Simulation summary

Ru7Ni3 (Amm2) (under biaxial strain of -0.8% in the (100) plane) was studied in DFT (r2SCAN), where its mean density of states in a window of roughly ±0.2 eV centred on EF equals 1.026 states/eV per atom, its E_strained − E_unstrained equals 3.266 meV atom⁻¹ and its ⟨σ∥⟩ (tension positive) equals -5.081 GPa.
Within DFT-PBEsol, fcc rhodium is found to have a mean density of states in a window of roughly ±0.2 eV centred on EF of 1.276 states/eV per atom, a Fermi-surface average of vF of 6.227 10⁵ m/s, a GH of 176.9 GPa, a modulus of elasticity (Hill average) of 443.2 GPa, an elastic modulus C11 of 476.1 GPa and an elastic modulus C12 of 210.4 GPa. In the lab, Rh (Fm-3m) shows a shear modulus of 147 GPa (fcc), a Young's modulus of 379 GPa (fcc), a C11 of 413 GPa (single crystal) and a C12 of 194 GPa (fcc, 300 K).
Co (Im-3m) was studied in DFT-PBE, where its mean density of states in a window of roughly ±0.2 eV centred on EF equals 1.476 states/eV per atom, its Fermi-surface average of vF equals 3.276 10⁵ m/s, its electron spin polarization in an energy window around EF equals -79.67 % and its maximum local spin moment equals 1.812 Bohr magnetons. Experimentally, Co (Im-3m) has an ordered moment of 1.7 μB (film, for Co).
Cr3Ge (Pm-3n) (+2% (001) biaxial strain, out-of-plane dimension fixed) was studied in DFT-PBEsol, where its mean density of states in a window of roughly ±0.2 eV centred on EF equals 0.830 states/eV per atom.
Ge7C (P3m1) (under biaxial strain of -0.8% in the (0001) plane) was studied in DFT (r2SCAN) (remark: doubtful: the k-mesh, or the interpolation on it, may be too coarse), where its mean density of states in a window of roughly ±0.2 eV centred on EF equals 0.064 states/eV per atom.
Rb2AgMnF6 (Fm-3m) was studied in optB86b-vdW, where its mean density of states in a window of roughly ±0.2 eV centred on EF equals 0.219 states/eV per atom, its electron spin polarization in an energy window around EF equals 100 % and its maximum local spin moment equals 3.718 Bohr magnetons.
Within DFT (LDA), CoNiTe2 (P-3m1) (-2% uniaxial strain along [0001]) is found to have a mean density of states in a window of roughly ±0.2 eV centred on EF of 0.774 states/eV per atom and a Fermi-surface average of vF of 3.441 10⁵ m/s.
RhPtAl2 (C2/m) (with the lattice vectors of RhCuAl2) was studied in DFT-PBEsol, where its mean density of states in a window of roughly ±0.2 eV centred on EF equals 0.524 states/eV per atom and its Fermi-surface average of vF equals 5.610 10⁵ m/s.
VMoN2 (Pmm2) was studied in DFT-PBEsol, where its mean density of states in a window of roughly ±0.2 eV centred on EF equals 0.459 states/eV per atom.
Within rev-vdW-DF2, WPtS4 (P-6m2) is found to have a mean density of states in a window of roughly ±0.2 eV centred on EF of 0.506 states/eV per atom.
VMo3P4 (Pmm2) was studied in DFT-PBE, where its mean density of states in a window of roughly ±0.2 eV centred on EF equals 0.554 states/eV per atom.
Within DFT-PBEsol, TiCrC2 (R-3m) (under biaxial strain of -1.5% in the (11-20) plane) is found to have a mean density of states in a window of roughly ±0.2 eV centred on EF of 0.491 states/eV per atom, a Fermi-surface average of vF of 2.892 10⁵ m/s and a ⟨σ∥⟩ (tension positive) of -10.17 GPa.
Within DFT-PBE, CaMnPb2 (I-4m2) (+1% biaxial strain in the (001) plane) is found to have a mean density of states in a window of roughly ±0.2 eV centred on EF of 0.748 states/eV per atom, a maximum local spin moment of 3.715 Bohr magnetons, an E_strained − E_unstrained of 1.070 meV atom⁻¹ and a ⟨σ∥⟩ (tension positive) of 0.564 GPa.
ZrTaGe2 (Pmm2) (-0.8% uniaxial strain along [010]) was studied in DFT-PBE, where its mean density of states in a window of roughly ±0.2 eV centred on EF equals 0.492 states/eV per atom, its E_strained − E_unstrained equals 0.597 meV atom⁻¹ and its σ_uniaxial (tensile > 0) equals -1.431 GPa.
NbNi3 (Pmmn) (+2.4% (010) biaxial strain, out-of-plane dimension fixed) was studied in vdW-DF-cx, where its mean density of states in a window of roughly ±0.2 eV centred on EF equals 0.683 states/eV per atom, its E_strained − E_unstrained equals 21.70 meV atom⁻¹ and its ⟨σ∥⟩ (tension positive) equals 11.37 GPa.
Within rSCAN, Ru2N (P42/mnm) is found to have a mean density of states in a window of roughly ±0.2 eV centred on EF of 0.854 states/eV per atom.
NiAuSn8 (C222) (with the lattice vectors of PdAuSn8) was studied in DFT-PBEsol, where its mean density of states in a window of roughly ±0.2 eV centred on EF equals 0.404 states/eV per atom.
Within DFT-PBE, TiNi3GeSi3 (Pm) (+4.5% biaxial strain in the (001) plane) is found to have a mean density of states in a window of roughly ±0.2 eV centred on EF of 0.606 states/eV per atom, an E_strained − E_unstrained of 20.83 meV atom⁻¹ and a ⟨σ∥⟩ (tension positive) of 4.575 GPa.
ordered SnS0.5SeTe0.5 (P3m1) was studied in r2SCAN+rVV10, where its mean density of states in a window of roughly ±0.2 eV centred on EF equals 0.516 states/eV per atom.
Within DFT-PBEsol, LiCuO2 (P3m1) (+5.4% shear strain between [11-20] and [0001]) is found to have a mean density of states in a window of roughly ±0.2 eV centred on EF of 1.107 states/eV per atom and a Fermi-surface average of vF of 1.285 10⁵ m/s.
ordered PtNiSi0.5Ge1.5 (Pm) was studied in DFT-PBEsol, where its mean density of states in a window of roughly ±0.2 eV centred on EF equals 0.353 states/eV per atom.
rhombohedral antimony (under biaxial strain of -2.4% in the (0001) plane) was studied in DFT-PBEsol (remark: doubtful: the k-mesh, or the interpolation on it, may be too coarse), where its mean density of states in a window of roughly ±0.2 eV centred on EF equals 0.189 states/eV per atom.
SnReSe4 (P-6m2) was studied in DFT-PBE, where its mean density of states in a window of roughly ±0.2 eV centred on EF equals 0.553 states/eV per atom.
Within DFT-PBE, Zr2VN3 (P-3m1) (remark: doubtful) is found to have a mean density of states in a window of roughly ±0.2 eV centred on EF of 0.529 states/eV per atom.